HSE06 predicts that Ca2BeP2 (Ibam) has a computed smallest valence-to-conduction band separation at the same k-point of 1.79 eV. HSE06 gives Cu2PdCl4 (P2_1/c) a computed smallest valence-to-conduction band separation at the same k-point of 1.65 eV. HSE06 gives boron fluoride oxide (Amm2) a computed smallest valence-to-conduction band separation at the same k-point of 8.98 eV. HSE06+D3 predicts that pyrargyrite Ag3SbS3 (R3c) has a computed smallest valence-to-conduction band separation at the same k-point of 2.13 eV, a crystal density of 6.11 g/cc and an energy relative to competing phases of 12 meV per atom. When it is measured, the density is 5.8506 g/cm³ (pyrargyrite, 299 K, X-ray density). r²SCAN+U predicts that vanadium(II) oxide (P4_2/mmc) has a computed smallest valence-to-conduction band separation at the same k-point of 0.67 eV. HSEsol predicts that MgTe2O5 (P42/nbc) has a computed smallest valence-to-conduction band separation at the same k-point of 4.66 eV, a computed energy gap including spin-orbit interaction of 4.60 eV, a crystal density of 5.18 g/cc and an energy relative to competing phases of 10 meV per atom. HSE06 predicts that Rb3YF6 (P-31c) has a computed smallest valence-to-conduction band separation at the same k-point of 8.13 eV. HSE06 gives Li4HgS3 (C2/m) a computed smallest valence-to-conduction band separation at the same k-point of 4.02 eV. HSE06+D3 gives NaSbTe2 (R-3m) a computed smallest valence-to-conduction band separation at the same k-point of 1.45 eV, a crystal density of 5.70 g/cc and an energy relative to competing phases of -27 meV per atom. In experiments on NaSbTe2 (alloy, Fm-3m), the band gap is 0.47 eV. In experiments on NaSbTe2 (cubic, Fm-3m), the density is 5.24 g/cm³ (calculated from lattice parameters; quenched, metastable). HSE06+D3 predicts that CuGaSi2P4 (I-42m) has a computed smallest valence-to-conduction band separation at the same k-point of 1.26 eV and a crystal density of 3.65 g/cc. HSE06 predicts that KSiB6P (R3m) has a computed smallest valence-to-conduction band separation at the same k-point of 3.81 eV. HSE06 gives ordered Hg0.5Cd0.5S (P3m1) a computed smallest valence-to-conduction band separation at the same k-point of 1.15 eV. HSE06 gives LiScS2 (R-3m) a computed smallest valence-to-conduction band separation at the same k-point of 3.64 eV. r²SCAN+rVV10 gives LaFeI5Br (P1) a computed smallest valence-to-conduction band separation at the same k-point of 0.98 eV. r²SCAN+rVV10 predicts that rubidium germanium tribromide (Ama2) has a computed smallest valence-to-conduction band separation at the same k-point of 3.50 eV. HSE06 predicts that PbSn2BrF5 (P4mm) has a computed smallest valence-to-conduction band separation at the same k-point of 3.43 eV. PBE predicts that RbSb(BF4)F3 (R3m) has a computed smallest valence-to-conduction band separation at the same k-point of 5.52 eV. HSE06 predicts that SrHgO2 (R-3) has a computed smallest valence-to-conduction band separation at the same k-point of 3.80 eV. r²SCAN+U gives CrMoO4 (I41md) a computed smallest valence-to-conduction band separation at the same k-point of 1.28 eV. r²SCAN+U predicts that LiMnGe2O6 (C2/c) has a computed smallest valence-to-conduction band separation at the same k-point of 1.53 eV. r²SCAN predicts that rubidium copper trichloride (Pbcn) has a computed smallest valence-to-conduction band separation at the same k-point of 1.11 eV. r²SCAN+rVV10 gives Ga2SO2(SO4)2F2 (C2) a computed smallest valence-to-conduction band separation at the same k-point of 3.85 eV. HSE06 gives bismuth(III) oxyiodide (Cmcm) a computed smallest valence-to-conduction band separation at the same k-point of 2.72 eV. When BiOI (P4/nmm) is measured, the smallest direct gap is 1.94 eV (298 K, optical absorption). r²SCAN+rVV10 predicts that LaAuO (P2_13) has a computed smallest valence-to-conduction band separation at the same k-point of 2.25 eV.